1. GaAl4N2As3 in R3m, (11-20) surface, 5.5 Å film: hybrid DFT (HSE06) (remark: doubtful: it includes the strain energy of another functional's geometry) surface energy per unit area 0.49 J m⁻²
2. AlPrO3 in R-3c: HISS calculated E_gap 5.99 eV
3. Al5Co4Fe in P4/mmm, neutral vacancy on the Al sublattice (V(Al)) (site 2 of 3), 40-atom cell, from the pure elements: DFT (r2SCAN) (remark: doubtful) energy of formation 2.66 eV
4. Au in R-3m, (0001) surface, 21.4 Å film: hybrid DFT (HSE06) density of states within about 0.2 eV of the Fermi energy 0.268 states/eV per atom
5. Zn5Y2Si in P21/m: hybrid DFT (HSE06) density of states within about 0.4 eV of the Fermi energy 0.290 states/eV per atom
6. Y3Ca2LiS6 in C2/m: hybrid DFT (HSE06) density of states within about 0.4 eV of the Fermi energy 0.261 states/eV per atom, arithmetic mean of the Voigt and Reuss shear moduli 46.37 GPa, E_VRH 113.9 GPa, maximum zone-centre vibrational frequency of the computational cell 299.5 cm^-1, mixing enthalpy with respect to R-3m CaYS2 and R-3m LiYS2 -2.755 meV/atom, Voigt-Reuss-Hill Poisson ratio ν_VRH 0.228
7. Zr2Hf3CN4 in C2/m: hybrid DFT (HSE06) density of states within about 0.4 eV of the Fermi energy 0.238 states/eV per atom
8. MnCu3Al4 in P4/mmm: r2SCAN+rVV10 density of states within about 0.4 eV of the Fermi energy 0.273 states/eV per atom, degree of spin polarisation around EF -16.79 %, largest atomic spin magnetic moment 3.077 Bohr magnetons
9. AlCuCr in P4/nmm: DFT (r2SCAN) density of states within about 0.4 eV of the Fermi energy 0.412 states/eV per atom
10. VMo3S5Se3 in Pm, neutral vacancy on the Mo sublattice (v(Mo)) (site 1 of 3), 24-atom cell: rVV10 density of states within about 0.4 eV of the Fermi energy 0.497 states/eV per atom
11. Mn3Ge in Pm-3n: DFT (r2SCAN) (remark: doubtful) polycrystalline longitudinal sound velocity 4.810 km s⁻¹, transverse elastic wave velocity in the polycrystal 2.744 km s⁻¹, elastic-constant Debye temperature TD 369.2 K
12. Au2Bi3 in P63/mmc: DFT-PBEsol density of states within about 0.4 eV of the Fermi energy 0.389 states/eV per atom
13. Cd4MnS4Se in I-4: hybrid DFT (HSE06) a 9.305 angstrom, lattice parameter c 5.885 angstrom, crystallographic density Dx 4.639 g/cm3, average nearest-neighbour interatomic distance 2.510 angstrom, smallest interatomic separation 2.452 angstrom
14. AlZnPd2Sr in I-4m2, (100)-oriented surface, 4.2 Å film: rev-vdW-DF2 (remark: doubtful: it includes the strain energy of another functional's geometry) surface energy per unit area 1.07 J m⁻²
15. AuPtLaSi2 in P4/nmm: r2SCAN+SOC (remark: doubtful: it includes the strain energy of another functional's geometry) enthalpy of formation -1.01 eV/atom
16. chalcopyrite ZnSnN2 in I-42d, (110) surface, 6.7 Å film: hybrid DFT (HSE06) calculated E_gap 1.60 eV
17. Ti2Co3NiAl10 in Amm2: rMS-RPBEl calculated E_gap 0.00 eV
18. V2UO6 in P-31m: DFT-PBEsol a 4.927 angstrom, lattice parameter c 4.808 angstrom; vs experiment: a = 4.986, c = 4.755 Å (diffraction)
19. ZrCa2O4 in Pbam, (010)-oriented surface, 4.9 Å film: SCAN+rVV10 (remark: doubtful: it includes the strain energy of another functional's geometry) surface energy per unit area 1.50 J m⁻²
20. SbS2, freestanding sheet: DFT (r2SCAN) E_vac − E_CBM 3.31 eV
21. Al2NbTi in P4/mmm, Ta at the Nb position (Ta(Nb)), 1 in 8: rev-vdW-DF2 (remark: doubtful: it includes the strain energy of another functional's geometry) substitution energy 0.23 eV
22. BeAs2 in C2/c, Pb substituting for As (site 2 of 5), 1 in 16: DFT-PBEsol substitution energy 1.37 eV
23. Mo3Ti5 in P4/mmm, (110)-oriented surface, 11.2 Å film: DFT (LDA) (remark: doubtful: it includes the strain energy of another functional's geometry) surface energy per unit area 2.37 J m⁻²
24. AlGaAu2Ba in P4/nmm, (100)-oriented surface, 4.6 Å film: DFT (r2SCAN) WF 3.25 eV